Formula, Space group, System, Theory, Calculated band gap [eV], lab value
corundum-type diindium trioxide, -, "(0001) biaxial strain, ε = +1%", DFT-PBE, 0.83, "unstrained In2O3 (corundum (α), R-3c): optical gap = 3.7 eV"
La2NiTiO6, P4/mmm, under 6 GPa pressure, rev-vdW-DF2, 0.00, -
CaCu2O2, I41/amd, -, GLLB-SC, 3.18, -
Zr2SSe3, -, sheet, HSE03, 1.47, -
Pb3Si5, C222, -, LAK, 0.00, -
WMoO6, P4mm, -, HSE06@PBE, 1.81, -
CaZn2P2, P-3m1, -, DFT-PBEsol, 0.73, -
elemental gallium (Ga), Cmce, "ε_[010] = -1%, uniaxial", DFT-PBE, 0.00, "unstrained Ga (Cmce): band gap = 0 eV (a metal, no gap)"
cubic BaSnO3, Pm-3m, -, DFT (LDA), 0.63, "band gap = 3.0 eV (cubic perovskite, indirect, approximate)"
boron nitride (BN), Fmm2, "ε_[001] = -1%, uniaxial", GW (G0W0@PBEsol), 5.00, "unstrained BN (hexagonal, P63/mmc): band gap = 5.97 eV (single crystal)"
Ge2In2STe4, Cm, -, HSE03, 0.20, -
InGaN2, P3m1, "P3m1 configuration, 50% heteroatomic pairs", HSE06@PBE, 1.48, "In0.5Ga0.5N (alloy, wurtzite, P63mc): band gap = 1.75 eV (film, 295 K, optical absorption)"
AlBN2, Cm, "(001) biaxial strain, ε = +0.5%", HSE06@PBE, 3.70, -
2H-SiC, P63mc, -, PBE0, 3.93, band gap = 3.2 eV (2H)
Mn2Fe2PdNi3, P4mm, "ε_[001] = +1.5%, uniaxial", DFT-PBEsol, 0.00, -
LaCu2Si2, I4/mmm, "ε_[110] = +3%, uniaxial", DFT-r2SCAN, 0.00, "unstrained LaCu2Si2 (ThCr2Si2 type, I4/mmm): band gap = 0 eV (a metal, no gap)"